tetragonal TiTaGe (space group I4/mmm) by HSE12s (remark: without LO-TO splitting) → ω_max(Γ) 286 cm^-1
trigonal IrAg2CuAl4 (space group P3m1), ε_[11-20] = +1.6%, uniaxial by DFT-PBEsol → lowest optical phonon frequency at Γ (imaginary shown as negative) 37.29 cm^-1
rhombohedral In3Al2P2Sb3 (space group R3m), +1.5% biaxial strain parallel to (0001) by GAM → lowest optical phonon frequency at Γ (imaginary shown as negative) 31.21 cm^-1
monoclinic Ca6Se3O2 (space group C2/m) by DFT-r2SCAN (remark: without LO-TO splitting) → ω_max(Γ) 310 cm^-1
Nb3Au (space group Pm-3n), -0.5% biaxial strain in the (110) plane by DFT-PBEsol → volume 17.2 Å³/atom; vs observed: unstrained Nb3Au (Pm-3n): volume = 17.66 Å³/atom (diffraction)
orthorhombic Al3InP2As2 (space group Pmm2) by DFT-PBEsol → formation energy -0.41 eV/atom
tetragonal BaCaAg2Te2F2 (space group P4mm) by r²SCAN-L → formation energy -2.03 eV/atom
hexagonal YbHgSn (space group P63mc) by DFT-PBEsol → volume 24.8 Å³/atom
orthorhombic CoCuTi2 (space group Imm2), same cell size and shape as CoCuAl2 by DFT-PBEsol → DOS near EF (about ±0.2 eV) 1.060 states/eV per atom, average vF 2.362 10⁵ m/s
tetragonal ScLa2Zn3 (space group P4/mmm) by r²SCAN+SOC (remark: doubtful: it includes the strain energy of another functional's geometry) → formation energy -0.33 eV/atom
tetragonal Ga2AlP2As (space group I-4m2), at a pressure of 3 GPa by DFT-r2SCAN → (V − V0)/V0 -3.249 %
orthorhombic SrCaRh2Sn2 (space group Imma) by SevenNet-l3i5 (machine-learned potential) → shear sound speed (polycrystalline) 1.357 km/s, Debye temperature (elastic) 152.2 K
orthorhombic Sn2GeSi (space group Fmm2), -1% biaxial strain parallel to (100) by GFN1-xTB (tight binding) (remark: doubtful: it relaxed to a cell whose proportions differ from the given one's by over 8%) → ΔE vs. the undeformed cell 0.595 meV atom⁻¹, half-trace of the in-plane stress tensor (compression negative) -0.330 GPa
Zn8Sn3GeO16 (space group Cm) by DFT-HSE06 → volume 11.4 Å³/atom
tetragonal B2NP (space group P-4m2) by DFT-r2SCAN (remark: without LO-TO splitting) → ω_max(Γ) 987 cm^-1
cubic Ba2GaNbO6 (space group Fm-3m) by mBEEF → calculated minimum direct band gap 3.848 eV